DFT results

Formula; Space group; System; Method; Remark; Result; experiment
HoTlSe2 (holmium thallium selenide); R-3m; -; HISS; -; largest on-site spin moment 4.006 μB; -
ThCuAsO; P4/nmm; -; MACE-MPA-0 (machine-learned potential); -; "shear modulus (VRH average) 59.60 GPa; VRH-averaged elastic modulus E 154.9 GPa; C11 235.2 GPa; C12 85.23 GPa; C13 99.39 GPa; C33 145.6 GPa"; -
SnSiAs2S2; P1; -; r2SCAN+D3(BJ); -; volume 25 A^3/atom; -
Rh3Zn2Sb (rhodium zinc antimonide); P-3m1; -; HSE; doubtful: it includes the strain energy of another functional's geometry; formation energy from the elements -0.7 eV atom⁻¹; -
ZrNb2N (zirconium niobium nitride); P4/nmm; -; GGA-PBEsol; -; formation energy from the elements -0.9 eV atom⁻¹; -
La3GaO6 (lanthanum gallium oxide); Cmc2_1; sulfur on the oxygen site (SO) (site 1 of 4), 1 in 24; r2SCAN-L; -; "calculated maximum gap around the Fermi energy 3.920 eV; calculated energy gap between occupied and unoccupied states 3.920 eV"; -
FePt; C2/m; -; vdW-DF2; -; magnetic moment per atom 1.6 μ_B/atom; FePt (P4/mmm): net moment 1.7 μB/atom
YMoW3Cu3O12; R-3; -; GGA-PBEsol; -; "electronic DOS in a window of about ±0.4 eV centered on the Fermi energy 0.417 states/eV per atom; near-EF spin polarization 4.48 %; mixing energy relative to YW4Cu3O12 and YMo4Cu3O12 in the Im-3 structure -10.54 meV atom⁻¹"; -
BaLa3; -; (11-20) film, about 11 Å thick, with Ca for the outermost Ba; r²SCAN; -; electron work function 2.9 eV; -
D019 MoCo3; P63/mmc; -; rMS-RPBEl; -; "electronic DOS in a window of about ±0.4 eV centered on the Fermi energy 0.757 states/eV per atom; near-EF spin polarization 7.38 %; largest on-site spin moment 0.504 μB"; -
VSe2 (vanadium selenide); P-6m2; free-standing 2D crystal, 2 layers; optB88-vdW; -; magnetic moment per atom 0.3 μ_B/atom; -
NaGaTe2 (sodium gallium telluride); I-42d; bismuth on the tellurium site (BiTe), 1 in 16; DD-RSH-CAM; doubtful; calculated maximum gap around the Fermi energy 1.298 eV; -